According to MS1, trigonal MgZnS2 (P3m1) (+3% strain applied along the [1-100] axis) has a volume of 21.6 Å³/atom.

According to MACE-MPA-0 (machine-learned potential), monoclinic RbNaMgO2 (C2/c) has a volume of 16.5 Å³/atom.

According to r2SCAN+D3(BJ)-ATM, orthorhombic Sn2OFBr (Cmme) has a volume of 20.1 Å³/atom.

At the r2SCAN+rVV10 level, TlCdFBr2 (P21/m) (+1% biaxial strain in the (001) plane) shows a volume of 26.9 Å³/atom.

At the DFT (PBEsol) level, rhombohedral Sc3In3GaN7 (R3m) (ε_biax = +0.5% in the (0001) plane) shows a volume of 11.6 Å³/atom.

According to SCAN+rVV10, rhombohedral Mo2N (R-3m) (pressurized to 8 GPa) has a volume of 11.6 Å³/atom. Measurements on Mo2N (I41/amd) at ambient pressure find a volume of 11.76 Å³/atom (diffraction).

According to DFT (PBEsol), HfNbC2 (R-3m) (+2% biaxial strain in the (11-20) plane) has a volume of 11.9 Å³/atom.

At the SevenNet-0 (machine-learned potential) level, MgScTiCSn (Pmmm) shows a volume of 17.0 Å³/atom.

According to r2SCAN meta-GGA, tetragonal SiS2 (I-42d) has a volume of 22.3 Å³/atom. Experimentally, it has a volume of 21.34 Å³/atom (diffraction).

At the SCAN+rVV10 level, rhombohedral Ga5AlP2As4 (R3) shows a volume of 21.7 Å³/atom.

According to r2SCAN+rVV10, rhombohedral GeSb2STe3 (R3m) has a volume of 29.2 Å³/atom.

According to rVV10, trigonal ZrSnPt3Se10 (P3m1) (pressurized to 6 GPa) has a volume of 21.4 Å³/atom.

At the HSE06 hybrid DFT level, Zr4Fe2Ni2Bi3Sb (C2) shows a volume of 19.3 Å³/atom.

At the DFT-LDA level, cubic LiMgHgAs (F-43m) shows a volume of 18.1 Å³/atom.

According to Stillinger-Weber (force field), Cd2Hg2ZnSe5 (Cm) (+0.75% biaxial strain in the (001) plane) has a volume of 27.0 Å³/atom.

According to DFT (PBEsol), RbKO (F-43m) has a volume of 23.3 Å³/atom.